- Zn4SSe2Te [I-42m]: HSE06 calculated direct gap E_g,dir 2.338 eV, harmonic mean of the directional hole effective masses 0.358 m₀
- rosiaite-type lead metaantimonate, under 7.5 GPa: PET-OMAD-S (machine-learned potential) V/N 14 A^3/atom; vs measured: PbSb2O6 (P-31m) at ambient pressure: volume = 14.54 Å³/atom (diffraction)
- intermetallic HgSnBi2 [Fm-3m], under 4.5 GPa: r2SCAN calculated electronic band gap 0.0 eV
- scheelite-type scandium orthovanadate: DD-r2SCANH calculated direct gap E_g,dir 4.347 eV; vs measured: ScVO4 (I41/amd): optical gap = 3.49 eV (77 K, lowest band of the luminescence excitation spectrum)
- ZnAl2SnO6 [R3]: PBEsol photon energy at which the absorption coefficient reaches 10 μm⁻¹ 3.987 eV, reflectance (589 nm) 12.42 %, n at 589 nm 2.089, 589 nm extinction coefficient 0.000, n at 193 nm 2.274, 193 nm extinction coefficient 0.398
- intermetallic Mn3FeCo2 [P4/mmm]: PBEsol V/N 11 A^3/atom
- strontium digallide (SrGa2) [P6/mmm]: PBEsol (remark: without LO-TO splitting) ω_max(Γ) 225 cm^-1
- DyCu3B2 (dysprosium copper boride) [P6/mmm]: PET-OMat-S (machine-learned potential) G_H 67.77 GPa, aggregate Young's modulus Y (VRH) 175.4 GPa, single-crystal elastic constant C11 233.5 GPa, single-crystal elastic constant C12 72.07 GPa, single-crystal elastic constant C13 114.0 GPa, single-crystal elastic constant C33 211.6 GPa